According to AM05, tetragonal Ga$_{2}$AsBi (P$\bar{4}$m2, #115) (-1.5% equibiaxial strain in (110)) has an E$_{strained}$ − E$_{unstrained}$ of 3.067 meV per atom and a mean in-plane stress (negative in compression) of -1.262 GPa.
At the DFT-PBE level, tetragonal Rb$_{3}$K$_{3}$Ag$_{2}$O$_{2}$ (P4mm, #99) shows a calculated smallest direct gap of 0.155 eV.
According to PBE+D3, tetragonal bismuth oxyselenide (I4/mmm, #139) has a mean atomic volume of 18.6 Å^3/atom. Measurements on it find a volume of 18.49 Å³/atom (diffraction).
At the PBE+D3(BJ) level, monoclinic W$_{2}$Mo$_{2}$S$_{7}$Se (Pm, #6) (-2.4% equibiaxial strain in (001)) shows a mean atomic volume of 17.0 Å^3/atom.